orthorhombic La₂NiZn (Amm2), at 6 GPa; HSE06; calculated bandgap energy 0.0 eV
monoclinic Cs₂H₂STe (Pm); AFQMC; E_coh 2.731 eV/atom
monoclinic InTe (C2/m); rVV10; average volume per atom 36 A^3/atom [experiment: InTe (Fm-3m): volume = 29.22 Å³/atom (diffraction)]
Pd4AuSn (C2/m), -1.5% uniaxial strain along [001]; r2SCAN; average volume per atom 16 A^3/atom
orthorhombic Ca₂SnO₄ (Pbam), -3% (001) biaxial strain; rigid-ion Morse (force field) (remark: without LO-TO splitting); highest Γ-point phonon frequency 761 1/cm
rhombohedral NbV₂S₆ (R-3); v2-sregTM; electronic density of states near the Fermi level (within about 0.2 eV) 0.589 states/eV per atom; spin polarization P close to the Fermi level 45.63 %; max. atomic spin moment m_s 1.078 μB
CdZn5SSe5 (Pm); LDA; direction-averaged hole mass m_h (harmonic mean) 0.217 m_e
rhombohedral CaB₂SiO₆ (R-3); r2SCAN; formation energy from the elements -2.9 eV/atom